First-principles data

Compound	Space group	Case	Method	Remark	Cell volume per atom [Å^3/atom]	experiment
AuAg4CuSn4	Pm, No. 6	+1% equibiaxial strain in (001)	DFT (PBEsol)	-	21	-
GeSi5	P3m1, No. 156	-	Tersoff (force field)	-	20	-
PbSi4O9	P-6c2	-	TM	-	12	-
HfMnPd6	P4/mmm, No. 123	-	PET-OMat-S (machine-learned potential)	-	16	-
Ba4AgAu2Bi	R3m, No. 160	ordering with R3m symmetry, 75% of pairs unlike	PET-OMat-S (machine-learned potential)	-	36	-
CoSn4	P4/nbm, No. 125	-	PET-MAD-S 1.6 (machine-learned potential)	-	23	-
PuB12	Fm-3m, No. 225	uniaxial [001] strain of +3%	r2SCAN meta-GGA	-	8	-
CSe2	R-3c, No. 167	at a pressure of 1 GPa	r2SCAN+D3(BJ)	-	26	-
TiPtSi	P63mc, No. 186	-	optPBE-vdW	-	16	-
PuGa	I4/mmm	+1.5% uniaxial strain along [110]	SevenNet-0 (machine-learned potential)	doubtful	23	-
SiH4	I-43m, No. 217	-2.4% equibiaxial strain in (111)	MACE-MPA-0+D3(BJ) (machine-learned potential)	-	12	-
ScCoGa5	P4/mmm, No. 123	-	DFT-LDA	-	15	-
Zr3Ti3C2N4	Pmm2, No. 25	uniaxial [010] strain of +1.2%	r2SCAN meta-GGA	-	11	-
GaAsO4	C2221, No. 20	-	HSE06 hybrid DFT	-	16	GaAsO4 (P3121): volume = 13.61 Å³/atom (173 K, diffraction)
Au5Al	P4/mmm, No. 123	-0.8% equibiaxial strain in (001)	DFT (PBEsol)	-	17	-
Fe2Rh3Pt2	C2/m, No. 12	-	DFT (PBEsol)	not the ground state	13	-
Fe4Al3	I4/mmm	-	DFT (PBEsol)	-	12	-
Sc5SeS4	Immm	-	r2SCAN+D3(BJ)	-	18	-
K2CdSiSe4	I-42m, No. 121	-	PET-MAD-S 1.6 (machine-learned potential)	-	32	-
Sc4SiGe3	P-1, No. 2	ordering with P-1 symmetry, 50% of pairs unlike	r2SCAN meta-GGA	-	19	-
Nb4Ni3Ir5	Pm	-	r2SCAN meta-GGA	-	15	-
gamma-Na2UF6	-	-	DFT (PBEsol)	-	14	Na2UF6 (P3): volume = 13.01 Å³/atom (diffraction)
Gd2CrO6	I-42m, No. 121	-	r2SCAN meta-GGA	-	14	-
Hg5S3Se2	Cm, No. 8	uniaxial [010] strain of +1.6%	vdW-DF-C09	-	28	-
Ta3Nb4Co6	R-3m, No. 166	-	MACE-MPA-0 (machine-learned potential)	-	14	-
In8As7Sb	P-4m2, No. 115	-	HSE06 hybrid DFT	-	29	-
LaH2I	R-3m, No. 166	-	vdW-DF2	-	23	-
CdZn3S4	I-42m	-	SOGGA	-	20	-
La3Ag2NiSn3	P-62m, No. 189	-	SG4	-	24	-
MgSn2Se2Te	Fmm2	-	DFT-LDA	-	26	-
kesterite-type ZnCu2GeSe4	-	-	SCAN	-	22	ZnCu2GeSe4 (I-42m): volume = 21.73 Å³/atom (diffraction)
Mn2Co3Ga	P-3m1	-	MACE-MPA-0 (machine-learned potential)	-	12	-